DFT results

compound; symmetry; functional; energy of Ce³⁺'s lowest 4f-5d absorption [eV]; energy of Ce³⁺'s 5d-4f emission [eV]
LuAlO3; Pnma; PBEsol ΔSCF, scaled to measurement; 4.12; 3.62